crystal & symmetry & case & experiment & functional & remark & result \\
\hline
hexagonal AuCeGe & #186 & - & - & DFT (r2SCAN) & doubtful: it includes the strain energy of another functional's geometry & formation energy from the elements -0.80 eV atom⁻¹ \\
trigonal HInSnSr & #156 & - & - & SevenNet-l3i5 (machine-learned potential) & - & c$_{44}$ 13.88 GPa; ν$_{VRH}$ 0.344; longitudinal sound velocity v$_{l}$ (polycrystalline) 2.989 km/s; transverse acoustic velocity v$_{T}$ in polycrystalline form 1.457 km/s; Debye temperature derived from elastic moduli 165.1 K \\
monoclinic GeIr$_{3}$Si & #10 & (1+1) SL & - & r²SCAN-L & - & density of electronic states g(E) within roughly 0.4 eV on either side of the Fermi level 0.239 states/eV per atom \\
Sc3TiNiPt & P4/mmm & 1 + 1 superlattice & - & DFT (r2SCAN) & doubtful: the cell isn't fully relaxed & net magnetic moment μ 0.00 Bohr magnetons per atom \\
monoclinic Ge$_{3}$Pt$_{4}$SiTa$_{4}$ & #6 & - & - & PET-OMAD-S (machine-learned potential) & - & formation energy from the elements -0.55 eV atom⁻¹ \\
tetragonal PtRh$_{3}$ & #139 & - & - & DFT (r2SCAN) & - & density of electronic states g(E) within roughly 0.4 eV on either side of the Fermi level 1.467 states/eV per atom \\
TaPdPtNi & P4/nmm & 1 + 1 superlattice & - & DFT (r2SCAN) & - & density of electronic states g(E) within roughly 0.4 eV on either side of the Fermi level 0.448 states/eV per atom \\
B2 CuPd & #221 & - & volume = 13.34 Å³/atom (diffraction) & DFT (r2SCAN) & - & atomic volume 13.2 Å^3/atom \\
monoclinic Ca$_{2}$Mg$_{2}$N$_{6}$NbTa & #5 & (1+1) SL & - & PET-MAD-S 1.6 (machine-learned potential) & - & formation energy from the elements -1.33 eV atom⁻¹ \\
SrO2 & C2/c & - & SrO2 (I4/mmm): formation enthalpy = -153.6 kcal/mol (298 K) & hybrid DFT (HSE06) & - & formation energy from the elements -1.98 eV atom⁻¹ \\
hexagonal Ga$_{2}$SSe & #186 & - & - & HSE06+D3 & - & atomic volume 23.6 Å^3/atom \\
monoclinic BaMgSi$_{2}$SrZn & #6 & (2+2) SL & - & hybrid DFT (HSE06) & - & calculated E$_{gap}$ 0.00 eV \\